Simulation summary

Compound	Space group	Case	Functional	Remark	Result	experiment
Sc3InN4	Pm-3m	at 7.5 GPa	MGGAC	-	theoretical direct gap Eg,dir 1.355 eV	-
tetragonal Mg4InSn intermetallic	P4/mmm	-	hybrid DFT (HSE06)	-	theoretical band-gap energy 0.00 eV	-
orthorhombic dicalcium cuprate	Immm	+1.5% uniaxial strain along [001], other dimensions held	DFT (r2SCAN)	without LO-TO splitting	highest-frequency Γ mode without LO–TO splitting 657 cm⁻¹	unstrained Ca2CuO3 (Immm): highest zone-centre phonon = 670 cm⁻¹ (powder, FTIR transmission)
trigonal ScPd2ZnGa2 intermetallic	P-3m1	-	r2SCAN+D3(BJ)	-	formation energy from the elements -0.66 eV atom⁻¹	-
CsNaPH	P3m1	-	DFT-PBEsol	-	low-frequency dielectric constant 10.6	-
D019 Fe3Sn	P63/mmc	-	PBEsol+DMFT	-	largest paramagnetic-state d-shell local moment at long times 1.890 μ_B; instantaneous d-shell moment (maximum over sites) 2.382 μ_B; quasiparticle mass enhancement 5.126	-
hexagonal delafossite ScCuO2	-	-	hybrid DFT (HSE06)	-	theoretical direct gap Eg,dir 3.773 eV	ScCuO2 (3-layer polytype, R-3m): optical gap = 3.88 eV (powder, UV-vis absorption spectra)
rhombohedral K2InBiCl6 (potassium indium bismuth chloride)	R3	-	DFT (r2SCAN)	-	cell volume per atom 34.0 Å³ per atom	-
orthorhombic Ca2CdSbBi	Cmc21	on the lattice of Ca2MgSbBi	DD-PBE0	-	theoretical band-gap energy 0.54 eV	-
trigonal Cd3Zn3SeTe5	P3m1	-	r2SCAN0	-	cell volume per atom 30.6 Å³ per atom	-
monoclinic LuSc3C2F4	Cm	-	HSE06+D3(BJ)	-	K0 69 GPa	-
CdHg3ZnTe5	R3m	-	SCAN+rVV10	doubtful: the cell isn't fully relaxed	cell volume per atom 32.7 Å³ per atom	-
tetragonal TiNbZn2 intermetallic	P4/mmm	+2% uniaxial strain along [100]	PET-MAD-S 1.6 (machine-learned potential)	-	lowest optical-branch frequency at the BZ center (negative for an imaginary mode) 153.5 cm⁻¹	-
orthorhombic ordered Zn0.5Cd0.5Cl2	P2221	-	optB88-vdW	-	cell volume per atom 26.8 Å³ per atom	-
tetragonal BaSrCa2P2O	I4mm	-1% uniaxial strain along [001]	DFT (r2SCAN)	-	lowest optical-branch frequency at the BZ center (negative for an imaginary mode) 82.12 cm⁻¹	-
tetragonal ordered MgTe0.5Se0.5	P4/mmm	3 + 3 superlattice	WC	doubtful: it includes the strain energy of another functional's geometry	formation energy from the elements -1.02 eV atom⁻¹	-